HfZrPtS6 (space group P3m1), +1.5% biaxial strain in the (0001) plane by M08-SO → calculated direct gap E_g,dir 4.210 eV
SrHfO3 (space group Cmcm), +1% biaxial strain in the (001) plane by HSE06 → calculated direct gap E_g,dir 5.676 eV; vs experiment: SrHfO3 (Pnma): band gap = 6.1 eV (film, spectroscopic ellipsometry)